DFT results

At the r2SCAN meta-GGA level, spinel cadmium orthogermanate shows a V/N of 12.5 Å³ per atom. Experimentally, Cd2GeO4 (Pnma) has a volume of 13.54 Å³/atom (diffraction).

At the r2SCAN meta-GGA level, Cu₆SrAs₄ in I4/mmm shows a V/N of 16.7 Å³ per atom.

At the r2SCAN meta-GGA level, CrNbSi in P6̄2m shows a V/N of 14.7 Å³ per atom.

At the r2SCAN meta-GGA level, Zn₃Co in P6₃/mmc shows a V/N of 12.8 Å³ per atom.

According to HSE06 hybrid DFT, orthorhombic distrontium silicide has a V/N of 33.4 Å³ per atom. In experiments on it, the volume is 33.35 Å³/atom (diffraction).

According to r2SCAN meta-GGA, NaLi2Cu3As2 in R-3m has a V/N of 17.1 Å³ per atom.

According to r2SCAN meta-GGA, Al₄Y₄O₁₁ in P1 has a V/N of 10.7 Å³ per atom.

At the r2SCAN meta-GGA level, AlGa₂Fe₆ in C2/m shows a V/N of 12.5 Å³ per atom.

At the r2SCAN meta-GGA level, Mo₂ScO₆ in P4₂/mnm (no spin) shows a V/N of 11.3 Å³ per atom.

According to r2SCAN meta-GGA, L12 AuFe₃ has a V/N of 13.5 Å³ per atom.

According to r2SCAN meta-GGA, fluoborite (Mg₃BO₃F₃) has a V/N of 10.4 Å³ per atom. In the lab, it shows a volume of 10.41 Å³/atom (diffraction).

At the r2SCAN meta-GGA level, CuPN₂ in I4̄2d shows a V/N of 9.5 Å³ per atom.

At the r2SCAN meta-GGA level, O'3-sodium nickel oxide shows a V/N of 9.8 Å³ per atom. In the lab, it shows a volume of 9.98 Å³/atom (diffraction).

According to r2SCAN meta-GGA, paraelectric hexagonal yttrium manganite in P6₃/mmc has a V/N of 12.4 Å³ per atom. As measured, YMnO3 (P63cm) has a volume of 12.49 Å³/atom (diffraction).

According to HSE06 hybrid DFT, ThSiO4 in I41/amd has a V/N of 13.4 Å³ per atom. Measurements on ThSiO4 (I41/amd) find a volume of 13.39 Å³/atom (diffraction).

According to r2SCAN+rVV10, Si2ON2 in Cmc21 has a V/N of 11.8 Å³ per atom. Experiment gives it a volume of 11.81 Å³/atom (diffraction).